Lu2(CN2)3 (space group R-3c) | r2SCAN meta-GGA | V/N: 15.2 Å^3/atom [observed: volume 15.13 Å³/atom (293 K, diffraction)]
NaRhAs (space group P21/c) | r2SCAN meta-GGA | net magnetic moment μ: 0.00 μB per atom